Simulation summary

r2SCAN+rVV10 predicts that NbS5TeW2 (space group Cm, monoclinic) has a density of states within about 0.2 eV of the Fermi level of 0.330 states/eV per atom. GAM predicts that Ba2GaTe4 (space group P21/m) has a theoretical band gap of 0.0 eV. SG4 gives In2Mg3Sn3 (space group Immm, orthorhombic) a density of states within about 0.2 eV of the Fermi level of 0.409 states/eV per atom. DFT-PBEsol gives ordered Cd0.8Zn0.2S (space group I-4m2, tetragonal) a lowest optical phonon at the zone centre (negative if imaginary) of 44.40 cm⁻¹, an onset of strong absorption (10 per μm) of 2.728 eV, a reflectance at 589 nm of 21.48 %, a refractive index at 589 nm of 2.699, a refractive index at 193 nm of 2.061 and an extinction coefficient at 193 nm of 1.822. EAM (force field) predicts that PdFe (space group Pm-3m) (on the lattice of CoFe) (remark: without LO-TO splitting) has a highest zone-center phonon of 313 cm⁻¹. DFT-PBEsol predicts that MoMnIrGe (space group F-43m) (-2% uniaxial strain along [001]) (remark: doubtful) has an orbital moment of the most magnetic element of 0.057 μB, an energy relative to the unstrained cell of 3.842 meV/atom and a uniaxial stress, positive in tension of -4.459 GPa. DFT (LDA) predicts that La6MoO12 (space group R-3, rhombohedral) has a theoretical smallest direct gap of 2.441 eV. rVV10 predicts that HfMoSe6Sn (space group P3m1, trigonal) has a formation energy of -0.6 eV per atom. PET-MAD-S 1.6+D3(BJ) (machine-learned potential) predicts that C7H7NO3S (space group P-1, triclinic) (2 GPa) has a volume of 9 Å³ per atom. In the lab, C7H7NO3S (P-1) at ambient pressure shows a volume of 10.10 Å³/atom (120 K, diffraction). LAK predicts that MoRh (space group P4/mmm, tetragonal) (-0.8% (001) biaxial strain) has a density of states within about 0.2 eV of the Fermi level of 0.483 states/eV per atom and a mean Fermi velocity of 7.759 10⁵ m/s. r2SCAN+rVV10 predicts that Nb2GeAs3 (space group P-4m2) has a formation energy of -0.5 eV per atom. MGGAC predicts that C2H8N6NiS2 (space group P21/c, monoclinic) has an electron effective mass of 3.02 electron masses. DFT-PBEsol predicts that AgF5Rb2 (space group P4/mmm, tetragonal) (-1% uniaxial deformation along [100]) has a density of states within about 0.2 eV of the Fermi level of 0.649 states/eV per atom, an energy relative to the unstrained cell of 0.079 meV/atom and a uniaxial stress, positive in tension of -0.294 GPa. BEEF-vdW gives Nb5WC3N3 (space group P3m1) a density of states within about 0.4 eV of the Fermi level of 0.391 states/eV per atom. DFT-HSE06 predicts that La2Mg5Si3 (space group P4mm, tetragonal) has a theoretical band gap of 0.0 eV. DFT-PBEsol predicts that InLaLi (space group P63/mmc, hexagonal) has a volume of 25 Å³ per atom.